Ni2NbBO6 (Pnma): theory against experiment

Volume
- calculated, HSE06: 9.74 Å³/atom
- calculated, r2SCAN+U: 9.79 Å³/atom
- calculated, r2SCAN: 9.71 Å³/atom
- expt.: 9.73 Å³/atom (diffraction)